Simulation summary

We ran r2SCAN+D3(BJ) on a (11-20) slab of ordered In0.5Al0.5P0.5Sb0.5 (R3m) (6.4 Å film) and found that its electron affinity is 4.64 eV.
We ran HSE06@PBE on a two-dimensional (2D) nanosheet of Bi2InSbS2Te4 (Pm) (1 layer) (remark: doubtful) and found that its electron affinity is 4.17 eV.
We ran PBEsol+D3(BJ) on a (100) slab of In2AlSb3 (I-4m2) (4.5 Å film) and found that its electron affinity is 3.63 eV.
When a (110) slab of diamond (carbon) (3.8 Å film, hydrogen-capped) is calculated with LDA, the electron affinity is 0.68 eV.
We ran r2SCAN on a (010) slab of Cd3SeTe2 (Imm2) (13.5 Å film) and found that its electron affinity is 4.11 eV.
When a (010) slab of ordered Sn0.5Si0.5O2 (Cmmm) (6.5 Å film) is calculated with PBE, the electron affinity is 5.98 eV.
We ran PBEsol+D3(BJ) on the (110) surface of MgO (Fm-3m) (4.5 Å film) and found that its electron affinity is 3.28 eV. In experiments on MgO (Fm-3m), the electron affinity is 1 eV.
When the (0001) surface of β-Ge3N4 (P63/m) (4.7 Å film) is calculated with r2SCAN, the electron affinity is 5.57 eV.
When a (110) slab of RbAuO (I4/mmm) (7.0 Å film) is calculated with HSE06@PBE, the electron affinity is 1.46 eV.
When the (001) surface of AlN (Fm-3m) (10.1 Å film) is calculated with PBE, the electron affinity is 1.52 eV. As measured, AlN (phase not stated) has an electron affinity of 1.9 eV (clean surface, approximate).
When the (110) surface of zinc-blende InSb (F-43m) (9.2 Å film) is calculated with r2SCAN, the electron affinity is 3.80 eV. In experiments on it, the electron affinity is 4.59 eV (single crystal, (110) face, photoelectric threshold minus gap).
When a (11-20) slab of ScIn2GaO6 (P-6m2) (5.1 Å film) is calculated with PBE, the electron affinity is 4.18 eV.
We ran LDA on a two-dimensional (2D) nanosheet of 3R-tungsten(IV) sulfide (5 layers) (remark: doubtful) and found that its electron affinity is 4.19 eV.
When a (11-20) slab of ordered Cd0.5Hg0.5Te (R3m) (7.1 Å film) is calculated with LDA, the electron affinity is 3.80 eV.
We ran PBE+D3(BJ) on a two-dimensional (2D) nanosheet of 1T-hafnium(IV) sulfide (3 layers) and found that its electron affinity is 5.21 eV.
We ran PBE+U on the (100) surface of YVO4 (I41/amd) (7.1 Å film) and found that its electron affinity is 4.01 eV.
When a two-dimensional (2D) nanosheet of kawazulite (Bi2SeTe2) (2 layers) is calculated with r2SCAN, the electron affinity is 4.55 eV.
When Zn replacing Mg (ZnMg) in a sheet of MgI2 (magnesium diiodide) (1 in 12) is calculated with r2SCAN, the electron affinity is 3.48 eV.
When Zn replacing Hg (ZnHg) (site 2 of 2) in a sheet of Hg6Si2O7 (16.7% Zn) is calculated with PBE+D3(BJ), the electron affinity is 3.49 eV.
When the (0001) surface of SnO2 (P3221) (10.6 Å film) is calculated with HSE06@PBE, the electron affinity is 5.58 eV. In experiments on SnO2 (P42/mnm), the electron affinity is 4.8 eV.
When the (010) surface of GaAlN2 (Pmc21) (5.4 Å film) is calculated with PBE, the electron affinity is 3.41 eV.
When a (001) slab of stishovite (silicon(IV) oxide) (P42/mnm) (6.7 Å film) is calculated with PBE+D3(BJ), the electron affinity is 4.33 eV. In the lab, SiO2 (phase not stated) shows an electron affinity of 0.9 eV.
When a two-dimensional (2D) nanosheet of ordered InSe0.5S0.5 (P-3m1) (3 layers) is calculated with PBE (remark: doubtful), the electron affinity is 5.02 eV.
We ran rev-vdW-DF2 on the (001) surface of BaAgO2 (Cmcm) (8.7 Å film) and found that its electron affinity is 3.52 eV.
When a sheet of WMo2S6 (Cm) (2 layers) is calculated with LDA (remark: doubtful), the electron affinity is 4.42 eV.
When a (001) slab of CdO (cadmium monoxide) (P42/mnm) (5.4 Å film) is calculated with PBEsol+D3, the electron affinity is 4.78 eV.
We ran PBE on a (11-20) slab of ordered CdS0.5Se0.5 (P3m1) (8.6 Å film) and found that its electron affinity is 4.29 eV.
We ran revTPSS on a (110) slab of diamond cubic elemental silicon (7.7 Å film, hydrogen-capped) and found that its electron affinity is 3.64 eV.
We ran HSE06@PBE on a (11-20) slab of ordered ZnS0.5Se0.5 (R3m) (7.8 Å film) and found that its electron affinity is 3.35 eV.
When a two-dimensional (2D) nanosheet of InSe (indium(II) selenide) (R3m) (3 layers) is calculated with revPBE+D3(BJ), the electron affinity is 4.51 eV. Experiment gives InSe (layered, R3m) an electron affinity of 4.45 eV (few layers).
When a (010) slab of Sn3Te2 (P21/m) (4.0 Å film) is calculated with PBE, the electron affinity is 4.34 eV.
We ran HSE06 on the (110) surface of MgZnO2 (P4/mmm) (8.5 Å film) and found that its electron affinity is 2.60 eV.